Computed values

DFT (PBEsol) gives eta2-AlCu (C2/m, #12) a volume of 14 Å³/atom. Experiment gives AlCu (C2/m) a volume of 14.03 Å³/atom (diffraction).
DFT (PBEsol) gives Pt₆GeGa₂ (P-6, #174) an energy of formation of -0.4 eV/atom.
DFT (PBEsol) predicts that Hᵢ⁰ in LaMg₄Si₃ (P4/mmm, #123) (32-site supercell) has a density of states within about 0.4 eV of the Fermi level of 0.261 states/eV per atom.
DFT-LDA predicts that tetragonal tungsten monoboride has a lattice constant a of 3.101 Å and a lattice constant c of 16.78 Å. In the lab, it shows a = 3.115, c = 16.92 Å (α-MoB type, tetragonal).